| Crystal | Symmetry | Case | Theory | Remark | Result | measured |
|---|---|---|---|---|---|---|
| GeSSe | Pmm2 | sheet, 1 layer | PET-OMAD-S (machine-learned potential) | doubtful: it includes the strain energy of another functional's geometry | E_form -0.2 eV atom⁻¹ | - |
| scandium cobalt germanide ScCoGe | P-62m, hexagonal | (10-10) facet, film thickness 11.0 Å | HSE06 | doubtful: it includes the strain energy of another functional's geometry | surface formation energy 2.2 J m⁻² | - |
| magnesium zinc telluride MgZn2Te3 | Cc, monoclinic | (010) facet, film thickness 19.8 Å | HSE06 | - | electron affinity χ 3.2 eV | - |
| Cr-Mn-Fe compound CrMn5Fe2 | I4/mmm, tetragonal | neutral Fe-on-Mn antisite defect (next to 4 Fe and 8 Mn), 32-atom supercell | r²SCAN | doubtful: the cell may not be fully relaxed | DOS within ~0.4 eV of E_F 0.949 states/eV per atom | - |
| thortveitite-type Y2Si2O7 | - | Ta at the Y position, site fraction 1/6 | MS1 | - | cell spin magnetic moment 1.999 μB; maximum spin magnetic moment on a single atom 1.395 μB | - |
| Au-Ag-Al compound Au5Ag4Al | P4/mmm, tetragonal | Pb at the Al position, site fraction 1/4 | BEEF-vdW | - | DOS within ~0.4 eV of E_F 0.270 states/eV per atom | - |
| Ti-V compound Ti3V | - | (110)-oriented film, about 11 Å thick, with hafnium in place of the outermost titanium | HSE06 | doubtful: the average over energy may be far from the value at the Fermi level itself, and can even change the other way | DOS within ~0.2 eV of E_F 0.684 states/eV per atom | - |
| Ta-Mo compound Ta3Mo5 | I4mm, tetragonal | neutral missing Mo atom (site 4 of 4), 32-atom supercell | PBEsol | - | DOS within ~0.4 eV of E_F 0.662 states/eV per atom | - |
| Co-Pt-Ni compound Co2PtNi | I4/mmm, tetragonal | - | MS1 | doubtful: it includes the strain energy of another functional's geometry | E_form -0.2 eV atom⁻¹ | - |
| ordered Sn0.25Ge0.75Te | Cmc2_1, orthorhombic | - | rev-vdW-DF2 | - | average volume per atom 29 A^3/atom | - |
| Cd5SeTe4 | I-4m2 | (100) surface, 9.1 Å film | LDA | - | computed bandgap energy 1.2 eV | bulk Cd5SeTe4 (alloy, F-43m): band gap 1.43 eV (photoluminescence) |
| hafnium zirconium oxide HfZr3O | R-3m, rhombohedral | Cl at the O position, site fraction 1/7 | HSE06 | - | DOS within ~0.4 eV of E_F 0.540 states/eV per atom | - |